Computed values

formula	symmetry	system	method	remark	result	measured
CrP	I41md	on the lattice of VP	CHGNet 0.3.0 (machine-learned potential)	-	lowest optical phonon at the zone centre (negative if imaginary) 87.32 cm⁻¹	-
BiSb3Nb4O16	P1	-	MACE-MPA-0 (machine-learned potential)	-	formation energy -2.22 eV/atom	-
Mg4CuGa	I422	-3% biaxial strain in the (100) plane	r2SCAN	-	lattice constant c 5.018 Å; density 3.453 g/cm³; mean distance to the nearest neighbour 2.691 Å; shortest distance from Cu to its first shell of neighbours 2.509 Å; longest distance from Cu to its first shell of neighbours 2.817 Å; strain normal to the (100) plane 4.050 %	-
MgHg4O5	I-4	-	PBEsol	doubtful: the cell is unstable against strain in DFT	elastic constant C11 102.0 GPa; elastic constant C12 94.64 GPa; elastic constant C13 96.82 GPa; elastic constant C33 108.3 GPa; elastic constant C44 -12.29 GPa	-
RuRh2Ga3	P4/mmm	-	PBEsol	-	density of states within about 0.4 eV of the Fermi level 0.340 states/eV per atom	-
2H-ScCuO2	P63/mmc	-	optB88-vdW	-	volume 12.9 Å³/atom	volume = 12.74 Å³/atom (290 K, diffraction)
La3CoSn	Pm-3m	-	HSE06	-	density of states within about 0.2 eV of the Fermi level 0.588 states/eV per atom; shear modulus (Hill average) 28.09 GPa; Young's modulus (Hill average) 71.54 GPa; elastic constant C11 78.33 GPa; elastic constant C12 39.75 GPa; elastic constant C44 36.14 GPa	-
KHSe	R3m	-	PBEsol	doubtful	birefringence (extraordinary less ordinary index) -0.063	-